DFT results

CV$_2$ (P$\bar{3}$m1), +1% uniaxial strain along [0001] | HSE12 | average volume per atom 10.5 Å^3/atom [experiment: unstrained CV2 (Pbcn): volume = 10.99 Å³/atom (diffraction)]
AgAl$_4$ (P$\bar{6}$m2) | MACE-MPA-0 (machine-learned potential) | average volume per atom 16.7 Å^3/atom
A7 P (R-3m) | PET-OMAD-S (machine-learned potential) | average volume per atom 14.9 Å^3/atom [experiment: P (Cmce): volume = 19.03 Å³/atom (293 K, diffraction)]
LiLuZn (P-62m) | HISS | average volume per atom 20.8 Å^3/atom
TaNi$_6$Zn (P$\bar{6}$m2) | SCAN+rVV10 | average volume per atom 11.3 Å^3/atom
GaAlB$_3$N$_5$ (R3m), +1.5% biaxial strain in the (0001) plane | HSEsol | average volume per atom 7.9 Å^3/atom
CoNi2Ga3 (P4/mmm), at 8 GPa | HSE06 | average volume per atom 11.4 Å^3/atom
BaSrZnMoO$_6$ (F$\bar{4}$3m) | r2SCAN | average volume per atom 12.9 Å^3/atom
Nb$_2$RuCu (P4/mmm) | PET-OMat-S (machine-learned potential) | average volume per atom 15.5 Å^3/atom
Fe$_2$Ni$_3$Cu (P4/mmm) | r2SCAN | average volume per atom 11.1 Å^3/atom
Zn$_2$Al (C2/m) | PET-OMAD-S (machine-learned potential) (remark: doubtful: it relaxed to a cell whose proportions differ from the given one's by over 8%) | average volume per atom 14.9 Å^3/atom
NbWSe2Te2 (P3m1) | rev-vdW-DF2 | average volume per atom 24.5 Å^3/atom